First-principles data

[r2SCAN] Ag1 Te1 Tl1 [Pnma, No. 62]: energy of formation = -0.3 eV/atom; vs expt.: formation enthalpy -63.6 kJ/mol (298 K, EMF)
[M11] ordered Mg0.5Zn0.5O [Pmmn, No. 59], at 8 GPa: calculated smallest direct gap = 11.65 eV; vs expt.: Mg0.5Zn0.5O (alloy, P63mc): band gap 4.5 eV (film)
[r2SCAN] C1 Cu1 Nb2 S2 [P3m1, No. 156] (remark: without LO-TO splitting): top optical phonon = 614 cm-1
[r2SCAN] Cd2 La1 Mg1 [Fm-3m, No. 225]: volume = 26 Å³/atom